We ran PET-OMATPES (a learned potential that was trained on r2SCAN), at its own relaxed structure and not DFT's on Heusler Rh₂MnSn and found that its V/N is 15.3 Å3/atom. In experiments on it, the volume is 15.20 Å³/atom (diffraction).
When europium [Im3̄m] is calculated with LDA, the spin magnetic moment of Eu is 6.96 μB. When Eu (bcc, Im-3m) is measured, the ordered moment is 5.9 μB (for Eu, neutron diffraction).
When skutterudite cobalt triarsenide [Im3̄] is calculated with OFR2, the V/N is 17.0 Å3/atom. Experiment gives it a volume of 17.26 Å³/atom (diffraction).
When cerium hexaboride [Pm3̄m] is calculated with LAK, the ΔE_f is -0.57 eV atom⁻¹. Experimentally, CeB6 (Pm-3m) has a formation enthalpy of -351.6 kJ/mol (298 K).
When cubic GaMo₄S₈ is calculated with r²SCAN, the ΔE_f is -0.93 eV atom⁻¹.
We ran LAK on B3 beryllium telluride and found that its compression modulus is 57 GPa. As measured, BeTe (F-43m) has a bulk modulus of 66.8 GPa.
When ulexite (NaCaB₅O₆(OH)₆·5H₂O) is calculated with optB88-vdW, the compression modulus is 42 GPa.
We ran r²SCAN on copper iron sulfide [I4̄2d] and found that its a-axis length is 5.261 Å and its c is 10.391 Å. Experiment gives it a = 5.286, c = 10.41 Å (chalcopyrite).
When HgIn₂Te₄ [I4̄2m] is calculated with optB86b-vdW, the a-axis length is 6.236 Å and the c is 12.661 Å. Experimentally, it has a = 6.186, c = 12.37 Å (defect stannite).
When NaCl-type potassium iodide (geometry optimized at the r²SCAN+rVV10 level) is calculated with G0W0 from r2SCAN, the calculated bandgap is 6.58 eV. In experiments on it, the band gap is 6.2 eV (B1 (NaCl-type)).
We ran r2SCAN0 on rhombohedral perovskite lanthanum aluminate and found that its elastic stiffness c33 is 430 GPa, its elastic stiffness c44 is 134 GPa and its elastic stiffness c66 is 115 GPa. Experimentally, it has a C33 of 411 GPa (Brillouin scattering and ultrasound), a C44 of 121 GPa (Brillouin scattering and ultrasound) and a C66 of 93 GPa (Brillouin scattering and ultrasound).
When CePt [Cmcm] is calculated with r²SCAN, the spin magnetic moment of Ce is 0.94 μB.
We ran revPBE+D3 on Sr(NO3)2 [Pa-3] and found that its calculated bandgap is 3.82 eV.
When rhombohedral bismuth triiodide is calculated with PBE, the ΔE_f is -0.48 eV atom⁻¹. Experimentally, BiI3 (R-3) has a formation enthalpy of -36 kcal/mol (AsI3 type, 298 K).
We ran r2SCAN+D4 on Ba5Ta4O15 [P-3m1] and found that its ΔE_f is -3.36 eV atom⁻¹.
When Re₂C [P6₃/mmc] is calculated with optB88-vdW, the ΔE_f is -0.06 eV atom⁻¹.
We ran RPBE on Sr2InNbO6 [P21/c] and found that its static dielectric constant κ is 34.1. As measured, Sr2InNbO6 (phase not stated) has a static permittivity of 26 (ceramic, microwave frequency).
We ran PBE on L12 TaRh₃ and found that its a-axis length is 3.892 Å. In the lab, it shows a = 3.86 Å (L1_2).
We ran RPA on Ni2TiAl [Fm-3m] (on the r2SCAN structure) and found that its cohesive energy is 4.67 eV atom⁻¹.
We ran PBEsol on Na₂ZnGe₂Se₆ [I4/mcm] and found that its a-axis length is 7.734 Å and its c is 18.620 Å. In the lab, it shows a = 7.757, c = 18.734 Å (293 K, diffraction).
When rhombohedral samarium is calculated with vdW-DF3-opt2 (remark: 4f moments left out), the spin magnetic moment of Sm is 0.00 μB. As measured, Sm (R-3m) has an ordered moment of 0.1 μB (rhombohedral, for Sm).
When ZB indium phosphide is calculated with r2SCAN+D3, the shear modulus (isotropic average) is 34.4 GPa, the isotropic modulus of elasticity E is 88.9 GPa, the Poisson coefficient ν in the isotropic approximation is 0.291, the elastic stiffness c11 is 100 GPa, the elastic stiffness c12 is 56.0 GPa and the elastic stiffness c13 is 56.0 GPa. As measured, it has a shear modulus of 33 GPa, a Young's modulus of 89 GPa, a Poisson's ratio of 0.36, a C11 of 102.2 GPa (zinc-blende, single crystal, 298 K, average of three measurements, ultrasound velocity) and a C12 of 57.6 GPa (cubic ZnS structure).
We ran PBE+D3 on rocksalt sodium fluoride and found that its static dielectric constant κ is 5.0. In the lab, NaF (Fm-3m) shows a static permittivity of 5.1 (table mostly at 300 K).
When antifluorite sodium telluride is calculated with BLYP, the calculated bandgap is 2.03 eV.